Ba4 Ca1 Sb1 Tl2 in I4/mcm, no. 140 by GGA-PBEsol → K 21 GPa, modulus of rigidity (G) 13 GPa, Young's modulus 32 GPa
B2 Rh2 Sr1 in Fddd, no. 70 by r²SCAN → bulk elastic modulus 152 GPa
Al2 Co2 Fe1 Ti1 in Imm2, no. 44 by r²SCAN → E_form -0.47 eV per atom
IrTcF8 in C2/c by r²SCAN → calculated density 5.70 g/cm^3, atomization energy per atom 3.97 eV per atom
Eu1 Sb2 Zn2 in P-3m1, no. 164 by r2SCAN+U → total-energy difference between valence configurations (trivalent minus divalent) 1.68 eV per ion, divalent-to-trivalent volume collapse 5.6 %
O2 Pb1 Sn1 in P4mm, no. 99 by DD-r2SCANH with spin-orbit coupling → DD-r²SCANH direct–fundamental gap difference Eg,dir − Eg 1.45 eV
B2 Cr1 O6 V1 in R-3, no. 148 by HSE → computed minimum direct band gap 3.37 eV, calculated density 4.17 g/cm^3
Ge1 Ti1 V1 in P4/nmm, no. 129 by r²SCAN → E_form -0.63 eV per atom
Ga2 I8 Pd1 in C2/m, no. 12 by rev-vdW-DF2 → volume per atom 38.9 Å3/atom [lab value: volume = 39.67 Å³/atom (diffraction)]
Cs2 Cu1 O3 in Cmcm, no. 63 by r2SCAN+rVV10 → calculated density 4.85 g/cm^3, formation energy with respect to competing phases 204 meV/atom, atomization energy per atom 3.36 eV per atom
Lu3 S4 in I-43d, no. 220 by GGA-PBE → net magnetic moment μ 0.00 Bohr magnetons per atom
Fe2WBr12 in P-31m by r2SCAN+rVV10 → volume per atom 28.1 Å3/atom
Os1 Ta2 W1 in Fm-3m, no. 225 by r²SCAN → net magnetic moment μ 0.00 Bohr magnetons per atom
Cl2 Pd3 S4 in C2/m, no. 12 by r2SCAN+rVV10, harmonic → r2SCAN frequency of the lowest optical mode at Γ (negative values denote imaginary frequencies) 42 cm⁻¹, frequency of the top phonon branch at Γ at the r2SCAN level, ignoring LO-TO splitting 442 cm⁻¹, r2SCAN frequency of the softest cell-doubling mode (imaginary shown as negative) -10 cm⁻¹, r2SCAN most negative phonon frequency (0 if no imaginary modes) -10 cm⁻¹, max. phonon freq. (r2SCAN) 446 cm⁻¹
Na1 O2 Tl1 in R-3m, no. 166 by r2SCAN+rVV10 → net magnetic moment μ 0.00 Bohr magnetons per atom
O4 Sb1 Y3 in P4/mmm, no. 123 by GGA-PBE → E_form -2.85 eV per atom
Cr1 Li1 O4 V2 in P2/c, no. 13 by r2SCAN+U → volume per atom 9.3 Å3/atom
Cd4 La3 Mg4 in R-3m, no. 166 by r²SCAN → E_form -0.29 eV per atom
Ba1 Mg1 Tl1 in P63/mmc, no. 194 by r²SCAN → E_form -0.34 eV per atom
Hf3 Nb1 Os4 in I4/mmm, no. 139 by r²SCAN → volume per atom 16.8 Å3/atom
Mg1 O6 Ru2 in P312, no. 149 by r²SCAN → volume per atom 10.1 Å3/atom
Au1 Li1 O1 in I4/mmm, no. 139 by HSE → computed minimum direct band gap 2.56 eV
F6 Li1 Mo1 in R-3, no. 148 by r²SCAN → volume per atom 12.8 Å3/atom
Tb1 Te5 Tl4 in R-3m, no. 166 by r2SCAN+rVV10 → calculated density 8.00 g/cm^3, formation energy with respect to competing phases 68 meV/atom, Fermi-level density of states 0.38 per eV per atom